DFT results

In the lab, unstrained Bi2O2Se (I4/mmm) shows a volume of 18.49 Å³/atom (diffraction). When Bi2O2Se (space group I4/mmm, #139) (+3.6% biaxial strain in the (110) plane) is calculated with DFT-PBE, the average volume per atom is 21 A^3/atom.
When Be3ZnO3Se (space group Pm, #6) (+1.5% uniaxial strain along [100]) is calculated with DFT-PBEsol (remark: doubtful: the gap is so narrow that the bands may be inverted), the average electron effective mass is 0.36 m_e.